Computed values

Compound	Space group	System	Method	Remark	Result	measured
ordered GaTe0.5Se0.5	R3m, no. 160	-0.75% equibiaxial strain in (0001)	PBEsol+D3	without LO-TO splitting	highest Γ-point phonon frequency 307 cm-1	-
Ti4NiCu3Al4	Pm	+1.5% biaxial strain in the (001) plane, other dimensions held	DFT-PBE	-	density of electronic states g(E) within roughly 0.4 eV on either side of the Fermi level 0.841 states/eV per atom; spin polarisation near the Fermi level 3.44 %; maximum site-projected spin moment 0.845 μB; E_strain 5.721 meV per atom; mean biaxial stress (tension positive) 4.243 GPa	-
C15 ZrFe2	Fd-3m, no. 227	-	RPBE	doubtful: it includes the strain energy of another functional's geometry	heat of formation -0.25 eV per atom	formation enthalpy -75 kJ/mol (298.15 K, value recommended from a review of earlier thermodynamic measurements)
InB7P5As3	Cm	-	PET-OMAD-S (machine-learned potential)	-	minimum optical phonon frequency ω_min at the Γ point (imaginary modes negative) 67.21 cm-1	-
Ir1 O4 Ti1	Pmmm, no. 47	uniaxial strain ε = +1% along [010]	DFT-PBE	-	V/N 10.9 Å3/atom	-
Ba4 Cl1 F1 P2	C2/m, no. 12	+1% equibiaxial strain in (010)	DFT-PBEsol	-	calculated VBM–CBM gap 0.95 eV	-
Cd2 Li2 N1 P1	R3m, no. 160	cell parameters taken from Li2Mg2NP	DFT-PBEsol	-	mean distance to the closest neighbouring atom 2.254 angstrom; first-shell ⟨d⟩ at the Cd site 2.510 angstrom	-
C3 Nb2 Ta1	P-3m1, no. 164	-	DFT-PBEsol	-	density of electronic states g(E) within roughly 0.2 eV on either side of the Fermi level 0.318 states/eV per atom; isotropically averaged Drude plasma energy 7.186 eV; unscreened plasma energy in the basal plane 7.203 eV; ħω_p,c 7.153 eV; directionally averaged resistivity–mean free path product 7.823 10⁻¹⁶ Ω m²; in-plane ρλ product 7.772 10⁻¹⁶ Ω m²	-